Calculated properties

hcp yttrium, +1.5% axial strain along [11$\bar{2}$0] at fixed cross-section
functional: MEAM (force field)
remark: without LO-TO splitting
highest Γ-point phonon frequency: 136 cm^-1

ZrNb2MoN4 in P2/m, on the lattice of TiNb2MoN4
functional: LAK
density of states N(E) averaged over approximately E$_{F}$ ± 0.2 eV: 0.251 states/eV per atom

ordered Cd0.5Mg0.5Cl2 in C2/m, monoclinic
functional: r2SCAN+D3(BJ)
lowest q = 0 optical phonon frequency ν$_{opt}$ (minus sign if imaginary): 73.84 cm^-1

trigonal TaVCrC in P$\bar{3}$m1
functional: LAK
remark: doubtful: it includes the strain energy of another functional's geometry
formation enthalpy: 0.07 eV atom⁻¹

monoclinic InAlN$_{2}$ in Cm, +3% axial strain along [100] at fixed cross-section
functional: DFT-LDA
total energy per atom referenced to zero strain: 9.210 meV per atom
axial stress under uniaxial loading (tensile positive): 8.325 GPa

orthorhombic TiV$_{2}$Si$_{6}$ in C222
functional: PW91
density of states N(E) averaged over approximately E$_{F}$ ± 0.2 eV: 0.349 states/eV per atom

tetragonal MnAu$_{2}$ in I4/mmm, under biaxial strain of +2.4% in the (001) plane, other dimensions fixed
functional: vdW-DF-cx
density of states N(E) averaged over approximately E$_{F}$ ± 0.2 eV: 0.333 states/eV per atom
average band velocity magnitude at E$_{F}$: 7.881 10⁵ m/s
spin polarization near the Fermi level: -8.04 %
maximum atom-resolved spin moment: 3.925 Bohr magnetons
total energy per atom referenced to zero strain: 18.71 meV per atom
average of the two in-plane principal stresses (tension taken as positive): 7.274 GPa
expt.: unstrained MnAu2 (tetragonal, I4/mmm): ordered moment 3.04 μB (for Mn, 290 K)

HfN in P63/mmc, -1.6% uniaxial strain along [0001]
functional: r2SCAN meta-GGA
remark: without LO-TO splitting
highest Γ-point phonon frequency: 689 cm^-1

tetragonal magnesium orthotitanate, (001) plane strained biaxially by -4.5%
functional: PBE0
calculated smallest direct gap: 5.931 eV

cubic cadmium hafnate in Pm$\bar{3}$m
functional: r2SCAN meta-GGA
density: 8.418 g/cm^3
a-axis length: 4.059 Å

2H-AgGaO2 in P63/mmc
functional: DFT (PBEsol)
density: 7.293 g/cm^3
average nearest-neighbor distance ⟨d$_{NN}$⟩: 2.018 Å
a-axis length: 2.988 Å
unit-cell parameter c: 12.34 Å
minimum Ag–neighbor distance d$_{min}$: 2.078 Å

orthorhombic CdZnAs$_{4}$ in F222
functional: vdW-DF-cx
V/N: 23.7 A^3/atom

SnSi3O8 in R3m
functional: rigid-ion Morse (force field)
V/N: 19.6 A^3/atom

CuWSe4 in P-1
functional: TPSS
remark: doubtful: it includes the strain energy of another functional's geometry
formation enthalpy: -0.06 eV atom⁻¹

silicon
functional: AM05
V/N: 20.1 A^3/atom
expt.: volume 20.02 Å³/atom (diffraction)

Chevrel phase Mo$_{6}$InS$_{8}$, under biaxial strain of -2.25% in the (0001) plane, other dimensions fixed
functional: GFN1-xTB (tight binding)
calculated band-gap energy: 0.00 eV

tetragonal FeTl$_{2}$V$_{2}$O$_{8}$ in P4bm
functional: r2SCAN meta-GGA
magnetization M: 0.31 Bohr magnetons per atom

hexagonal PdCo$_{5}$ in P$\bar{6}$m2, (11$\bar{2}$0) plane strained biaxially by -1.2%
functional: DFT-LDA
magnetization M: 1.40 Bohr magnetons per atom

TiPtS$_{3}$Se, isolated sheet
functional: DFT-LDA
remark: doubtful
ionization potential: 6.09 eV

ZrSSe, sheet, +2% biaxial strain in its plane
functional: HSE06@PBE
remark: doubtful
conduction band minimum below the vacuum level: 4.63 eV

rhombohedral BaAl$_{2}$HfO$_{6}$ in R32
functional: DFT (PBEsol)
electron effective mass: 0.52 mₑ

hexagonal cobalt(II) selenide in P6$_{3}$/mmc
functional: CHGNet 0.3.0 (machine-learned potential)
remark: doubtful: it relaxed to a cell whose proportions differ from the given one's by over 8%
V/N: 14.3 A^3/atom
expt.: volume 15.12 Å³/atom (diffraction)

tetragonal Sr$_{3}$ScNbO$_{7}$ in I4mm
functional: PBE+rVV10L
electron effective mass: 0.43 mₑ

tetragonal YbNi$_{2}$SiGe in I4mm, +6.75% [100]/[001] shear strain
functional: DFT (PBE)
density of states N(E) averaged over approximately E$_{F}$ ± 0.2 eV: 0.602 states/eV per atom
total energy per atom referenced to zero strain: 11.65 meV per atom
shear stress τ: 3.510 GPa

h-boron nitride, +1.5% axial strain along [1$\bar{1}$00] at fixed cross-section
functional: rev-vdW-DF2
calculated smallest direct gap: 3.453 eV
expt.: BN (hexagonal (layered), P63/mmc): smallest direct gap 6.42 eV (film, 300 K, photocurrent excitation spectroscopy)

tetragonal Sr$_{2}$CdAlBi$_{4}$ in I$\bar{4}$m2, (001) plane strained biaxially by -4.5%
functional: CHGNet 0.3.0 (machine-learned potential)
remark: doubtful: it relaxed to a cell whose proportions differ from the given one's by over 8%
V/N: 30.7 A^3/atom

trigonal Hf$_{3}$Zr$_{3}$C$_{4}$ in P3m1
functional: MACE-MPA-0 (machine-learned potential)
lowest q = 0 optical phonon frequency ν$_{opt}$ (minus sign if imaginary): -32.89 cm^-1

CoZnV2O7 in C2
functional: PBE+U
formation enthalpy: -2.08 eV atom⁻¹

MnSe2O6 in P21/c, +3% uniaxial strain along [001], other dimensions held
functional: r2SCAN meta-GGA
magnetization M: 0.33 Bohr magnetons per atom

diamond cubic tin
functional: LDA (VWN)
density of states N(E) averaged over approximately E$_{F}$ ± 0.2 eV: 0.079 states/eV per atom

brookite TiO2 in Pbca, +1.6% biaxial strain in the (010) plane
functional: PET-MAD-S 1.6 (machine-learned potential)
V/N: 10.9 A^3/atom
expt.: unstrained TiO2 (Pbca): volume 10.72 Å³/atom (diffraction)

monoclinic InGa$_{7}$Se$_{4}$S$_{4}$ in Cm, -1% [010] uniaxial strain
functional: PBE+D3(BJ)
b: 3.670 Å
unit-cell parameter c: 6.444 Å
density: 4.628 g/cm^3
average nearest-neighbor distance ⟨d$_{NN}$⟩: 2.403 Å
minimum distance from Se to its nearest neighbors: 2.441 Å
first-shell Se bond distance (max.): 2.605 Å